{"compound": "Mo₂SeTe₃", "system": "free-standing 2D crystal, uniaxially strained in-plane by +1%, normal to a shortest lattice vector, remaining dimensions unchanged", "method": "RPBE", "remark": "doubtful", "ionization energy [eV]": 4.74}
{"compound": "Al₇P₂As₅", "space_group": "No. 160", "method": "PET-MAD-S 1.6 (machine-learned potential)", "formation energy [eV/atom]": -0.64}
{"compound": "CuNiSe₂", "space_group": "No. 156", "system": "(0001) biaxial strain, ε = +2%", "method": "DFT (PBEsol)", "volume [Å³/atom]": 18.4}
{"compound": "InAlSb₂", "space_group": "No. 166", "method": "DFT (PBEsol)", "formation energy [eV/atom]": 0.01}
{"compound": "GaAl₅N₆", "space_group": "No. 38", "method": "HSE06@PBE", "computed band gap [eV]": 4.16}
{"compound": "GeSi₃", "space_group": "No. 156", "method": "CHGNet 0.3.0 (machine-learned potential)", "remark": "without LO-TO splitting", "highest zone-center phonon frequency [cm-1]": 368, "observed": "Si0.75Ge0.25 (diamond-type random alloy, Fd-3m): highest zone-centre phonon = 502 cm⁻¹ (film, 300 K, Raman scattering)"}
{"compound": "HfZr₂Ti₃N₆", "space_group": "No. 8", "system": "(001) biaxial strain, ε = -1.5%", "method": "r2SCAN meta-GGA", "lattice constant a [Å]": 15.91, "lattice constant b [Å]": 3.079, "lattice constant c [Å]": 5.472, "density [g/cm³]": 7.735, "mean distance to the nearest neighbour [Å]": 2.152, "shortest distance from N to its first shell of neighbours [Å]": 2.098}
{"compound": "CuWMoAl", "space_group": "No. 216", "method": "r2SCAN meta-GGA", "remark": "doubtful: it includes the strain energy of another functional's geometry", "formation energy [eV/atom]": 0.15}
{"compound": "Hf5InN6", "space_group": "C2/m", "method": "DFT (PBE)", "density of states within about 0.4 eV of the Fermi level [states/eV per atom]": 0.252}
{"compound": "Li₂TaSbO₆", "space_group": "No. 83", "method": "PET-OMat-S (machine-learned potential)", "volume [Å³/atom]": 11.5}
{"compound": "WTeS₆", "space_group": "No. 123", "method": "DFT (PBEsol)", "density [g/cm³]": 3.650, "mean distance to the nearest neighbour [Å]": 2.360, "lattice constant a [Å]": 4.822, "lattice constant c [Å]": 9.860, "mean distance from the Te site to its 6 nearest neighbours [Å]": 2.492}
{"compound": "VS₂ (vanadium(IV) sulfide)", "system": "free-standing 2D crystal, uniaxial strain εyy = -1.5%, y in-plane and ⊥ shortest lattice vector", "method": "PET-OMat-S (machine-learned potential)", "energy relative to the unstrained cell [meV/atom]": 1.748, "uniaxial stress, positive in tension [N/m]": -1.359}
{"compound": "Cr₂Nb₂C₃Si", "space_group": "No. 156", "method": "DFT (PBEsol)", "remark": "doubtful", "computed band gap [eV]": 0.00}
{"compound": "Rh2O3(III)-type diindium trioxide", "method": "DFT (PBE)", "lattice constant a [Å]": 5.585, "lattice constant b [Å]": 5.775, "lattice constant c [Å]": 16.16, "density [g/cm³]": 7.077, "mean distance to the nearest neighbour [Å]": 2.154, "shortest distance from In to another atom [Å]": 2.136, "observed": "In2O3 (cubic, Ia-3): density = 7.18 g/cm³ (298 K)"}
{"compound": "InGa₂P₃", "space_group": "No. 156", "system": "(0001) biaxial strain, ε∥ = +1.5%, ε⊥ = 0", "method": "PBEsol+D3(BJ)", "hole mass (harmonic mean over directions) [m_e]": 0.184, "energy relative to the unstrained cell [meV/atom]": 5.844, "mean in-plane stress, positive in tension [GPa]": 2.826}
{"compound": "ZrGe₃O₈", "space_group": "No. 12", "method": "DFT (PBEsol)", "hole mass (harmonic mean over directions) [m_e]": 1.518}